Computed values

Within r2SCAN, ZrNiSb (F-43m) (remark: metallic, and in good metals electrons carry most of the heat) is found to have a bulk-to-shear modulus ratio of 2.19, a speed of sound (longitudinal) of 5.21 km/s, a transverse wave speed c_T of 2.77 km/s, a Debye velocity of 3.10 km/s, a Debye temperature θ_D of 345 K and a glass limit of κ_lat of 0.84 W/m-K.
Tl2Ni(SO4)2·6H2O (#14) was studied in r2SCAN+U, where its formation enthalpy equals -1.28 eV atom⁻¹.
Within r2SCAN+rVV10, BaSiP2 (I-42d) is found to have a V_zz at the Ba nucleus of 4.87 ×10²¹ V/m², an asymmetry parameter of the electric field gradient at Ba of 0.00, a Ba quadrupolar coupling constant C_Q (absolute value) of 27.8 MHz, a highest Ba NQR frequency of 13.9 MHz, a V_zz at the Si nucleus of 2.39 ×10²¹ V/m² and an asymmetry parameter of the electric field gradient at Si of 0.00.
GaNd3NiS7 (#173) was studied in r2SCAN, where its average atomic basin volume of neodymium from Bader analysis equals 18.7 Å^3, its average atomic basin volume of nickel from Bader analysis equals 10.6 Å^3, its average atomic basin volume of gallium from Bader analysis equals 11.7 Å^3 and its average atomic basin volume of sulfur from Bader analysis equals 26.3 Å^3.
Within r2SCAN, MgZrP (P4/nmm) is found to have a ρλ figure of merit along the worst transport axis of 599 ×10⁻¹⁶ Ω m².
Within r2SCAN, CdS4Tm2 (#227) is found to have a bulk-to-shear modulus ratio of 2.79, a speed of sound (longitudinal) of 4.35 km/s, a transverse wave speed c_T of 2.14 km/s, a Debye velocity of 2.40 km/s, a Debye temperature θ_D of 246 K and a glass limit of κ_lat of 0.57 W/m-K.
Within r2SCAN, Sr3Ti2RuO9 (P-3m1) is found to have a bulk modulus of 192 GPa.
Within r2SCAN+rVV10, Cs6TlAs3 (P21/m) is found to have a formation enthalpy of -0.55 eV atom⁻¹.
CuLaO6SbSr (#7) was studied in r2SCAN shifted to the HSE06 gap, where its n(589 nm) at 51° from c equals 1.97, its real part of the refractive index at 589 nm with the electric field 35° off the a axis equals 2.04 and its real part of the refractive index at 589 nm with the electric field 30° off the b axis equals 2.05.
Within r2SCAN, GeNaNbO5 (#14) is found to have a mean atomic volume of 12.9 A^3/atom. In the lab, it shows a volume of 12.87 Å³/atom (diffraction).
PbGa2Br8 (C2/m) was studied in r2SCAN + SOC, where its hole-band spin splitting equals 0.00 meV, its VB spin-splitting coefficient α equals 0.00 eV Å, its conduction-band spin splitting equals 0.00 meV and its spin-splitting coefficient α_CB equals 0.00 eV Å.
Within r2SCAN, Ir4TiZn3 (#139) is found to have a 3d orbital population per Ti atom (occupied states) of 2.8, an occupied Ti 3d band center relative to the Fermi level of -2.85 eV, a 5d orbital population per Ir atom (occupied states) of 8.3, an occupied Ir 5d band center relative to the Fermi level of -2.68 eV, a 3d orbital population per Zn atom (occupied states) of 9.9 and an occupied Zn 3d band center relative to the Fermi level of -6.95 eV.